{"formula": "L10 CuNi", "case": "+0.5% uniaxial strain along [110]", "xc": "PET-OMat-S (machine-learned potential)", "volume [Å³/atom]": 11}
{"formula": "cobalt ferrite", "sg": "F-43m", "xc": "DFT-PBE", "volume [Å³/atom]": 11}
{"formula": "AlCNbTi", "sg": "P-3m1", "xc": "DFT-PBEsol", "volume [Å³/atom]": 14}
{"formula": "FePtAuNi", "sg": "Pmmm", "xc": "EAM (force field)", "remark": "not the ground state", "volume [Å³/atom]": 13}
{"formula": "C2NbSi", "sg": "P63mc", "case": "P3m1 order with 50% unlike pairs", "xc": "DFT-PBEsol", "volume [Å³/atom]": 12}
{"formula": "Ga2N3Y", "sg": "Immm", "xc": "optB88-vdW", "volume [Å³/atom]": 12}
{"formula": "AsGa2P", "sg": "Cm", "case": "-2% uniaxial strain along [001]", "xc": "GFN1-xTB (tight binding)", "volume [Å³/atom]": 23}
{"formula": "GeIrRu3Si3", "sg": "R3", "case": "at 4.5 GPa", "xc": "DFT-PBEsol", "volume [Å³/atom]": 13}
{"formula": "Ag2AsO6V", "sg": "P-1", "xc": "PBE+U", "volume [Å³/atom]": 14}
{"formula": "NbP4Ta", "sg": "Cm", "case": "-0.75% uniaxial strain along [100]", "xc": "PET-OMat-S (machine-learned potential)", "volume [Å³/atom]": 16}
{"formula": "Ag3Cu3Sn2", "sg": "Pm", "case": "+2% biaxial strain in the (001) plane", "xc": "PET-OMat-S (machine-learned potential)", "volume [Å³/atom]": 17}
{"formula": "C3Ti4", "sg": "R-3m", "xc": "DFT-PBE", "volume [Å³/atom]": 13}
{"formula": "fluorite cadmium(II) fluoride", "case": "at 4.5 GPa", "xc": "DFT (LDA)", "volume [Å³/atom]": 12, "measured": "CdF2 (Fm-3m) at ambient pressure: volume 13.03 Å³/atom (diffraction)"}
{"formula": "Al2TeSe", "sg": "R3m", "xc": "PBE+D3(BJ)", "volume [Å³/atom]": 27}
{"formula": "N2WZr", "sg": "P-6m2", "xc": "SevenNet-0 (machine-learned potential)", "volume [Å³/atom]": 11}
{"formula": "B7CCrV", "sg": "Pm", "case": "+0.75% biaxial strain in the (001) plane", "xc": "DFT-PBEsol", "volume [Å³/atom]": 7}